First-principles data

According to r²SCAN+rVV10, wurtzite cadmium(II) selenide (P6_3mc) has a bulk modulus B of 54 GPa. In the lab, it shows a bulk modulus of 53 GPa.
According to DFT-r2SCAN, grossite (monocalcium dialuminate) has a bulk modulus B of 123 GPa. In experiments on it, the bulk modulus is 123 GPa (single crystal, high-pressure synchrotron single-crystal X-ray diffraction).
According to r²SCAN+rVV10, Pt3Te2 (R32) has a bulk modulus B of 126 GPa.
According to DFT-r2SCAN, Rh5BaAs3 (Cmcm) has a bulk modulus B of 148 GPa.
According to r²SCAN+U, WNiSrBaO6 (F-43m) has a bulk modulus B of 150 GPa.
According to DFT-r2SCAN, Heusler InFeCo2 has a bulk modulus B of 164 GPa.
According to DFT-r2SCAN, LiAgI2 (P3m1) has a bulk modulus B of 21 GPa.
According to DFT-r2SCAN, Ba2S3 (I4_1md) has a bulk modulus B of 37 GPa.
At the DFT-r2SCAN level, Zr6C3O2 (C2/m) shows a bulk modulus B of 192 GPa.
According to DFT-r2SCAN, Ga3Zn3Hf (R-3m) has a bulk modulus B of 88 GPa.
At the DFT-r2SCAN level, Pt5Rh (P4/mmm) (non-spin-polarized) shows a bulk modulus B of 275 GPa.
According to DFT-r2SCAN, NiErGeSi2 (Cmmm) has a bulk modulus B of 124 GPa.